Simulation summary

Measurements on unstrained Re3B (Cmcm) find a volume of 12.21 Å³/atom (diffraction). Re3B [Cmcm] (-1.5% biaxial strain in the (001) plane) was studied in r2SCAN meta-GGA, where its volume equals 12.2 Å³ per atom.